Computed values

ScInS3 (#11) was studied in HSE06+D3, where its atomic volume equals 24.7 Å³/atom.
Within r2SCAN meta-GGA, CaMnRhP2 (#119) is found to have an atomic volume of 15.4 Å³/atom.
Within r2SCAN meta-GGA, NaAgAl2S4 (I-4) (remark: without LO-TO splitting) is found to have a maximum zone-center phonon frequency (no LO-TO splitting) of 446 cm^-1.
MgZn4Se2Te3 (#119) was studied in r2SCAN meta-GGA, where its atomic volume equals 26.9 Å³/atom.
SnPbSi2Se6 (#149) was studied in r²SCAN+rVV10, where its mass density equals 5.252 g/cm3, its nearest-neighbor distance averaged over all atoms equals 2.410 angstrom, its unit cell dimension a equals 6.690 angstrom, its unit-cell parameter c equals 6.983 angstrom and its mean first-shell distance at the Se site equals 2.283 angstrom.
Within HSEsol, Ti4Al3 (P6/mmm) is found to have an atomic volume of 15.7 Å³/atom.
Lu2ZrO5 (C2/c) was studied in DFT (PBEsol), where its bulk modulus B equals 163 GPa.
indium selenoiodide (#12) was studied in HSE06+D3 (remark: without LO-TO splitting), where its maximum zone-center phonon frequency (no LO-TO splitting) equals 229 cm^-1.
ZnHgSeTe (#156) ((001) in-plane biaxial strain of -1.5%) was studied in r2SCAN meta-GGA, where its lowest zone-center optical phonon frequency (negative if imaginary) equals 20.08 cm^-1.
Within HSE06 hybrid DFT, PtZnIn (F-43m) is found to have an elastic stiffness c44 of 18.42 GPa, a polycrystalline Poisson's ratio ν (Hill average) of 0.421, a polycrystalline longitudinal sound velocity of 3.488 km/s, an isotropic aggregate VS of 1.290 km/s and a Debye temperature ΘD from the average sound velocity of 160.9 K.
CsPbBr3 (R-3c) (-3% biaxial strain in the (0001) plane) was studied in ωB97X, where its atomic volume equals 41.0 Å³/atom. In experiments on unstrained CsPbBr3 (Pnma), the volume is 39.66 Å³/atom (293 K, diffraction).
Within SevenNet-l3i5 (machine-learned potential), AlBP2 (#156) (P = 2.5 GPa) is found to have an atomic volume of 15.4 Å³/atom.
ZrGa2 (#191) was studied in HSE06 hybrid DFT, where its N(E) within ~0.2 eV of EF equals 0.137 states/eV per atom.
BaSrBi2O2S3 (#8) was studied in DFT-LDA, where its atomic volume equals 22.6 Å³/atom.
titanium trialuminide (#47) was studied in DFT-LDA, where its atomic volume equals 15.5 Å³/atom.
Within optB86b-vdW+U, MgCdVO4 (#8) is found to have a total magnetic moment per atom of 0.14 μ_B/atom.
1T-hafnium diselenide (#164) ((0001) in-plane biaxial strain of -2.4%) was studied in r²SCAN+D3(BJ)+SOC, where its strain energy equals 14.08 meV per atom and its mean in-plane stress σ∥ (positive = tensile) equals -3.887 GPa.
VAsO5 (P4/nmm) was studied in HSE06+D3, where its theoretical band gap equals 3.44 eV.
Within DFT-LDA, IrPdAl4 (#12) is found to have a N(E) within ~0.2 eV of EF of 0.240 states/eV per atom.
GeS2 (I-42d) (-1.2% uniaxial strain along [110]) was studied in r2SCAN meta-GGA, where its strain energy equals 0.313 meV per atom and its σ (uniaxial, tension positive) equals -0.252 GPa.
Within LDA (VWN), TiNb2Ta2N5 (P3m1) is found to have a theoretical band gap of 0.00 eV.
Zn4SnSSe4 (#160) was studied in DFT (PBEsol) (remark: without LO-TO splitting), where its maximum zone-center phonon frequency (no LO-TO splitting) equals 226 cm^-1.
Within DFT (PBEsol), CaPd2GeSi (I4mm) is found to have an elastic stiffness c33 of 171.5 GPa, an elastic stiffness c44 of 44.29 GPa, a polarization-averaged intraband plasma energy of 5.212 eV, a ħω_p,ab of 5.077 eV, a free-carrier plasma energy in the c direction of 5.472 eV and an orientation-averaged ρλ product of 11.16 10⁻¹⁶ Ω m².
Within SevenNet-0 (machine-learned potential), BaTlSe6I (#187) is found to have an atomic volume of 35.7 Å³/atom.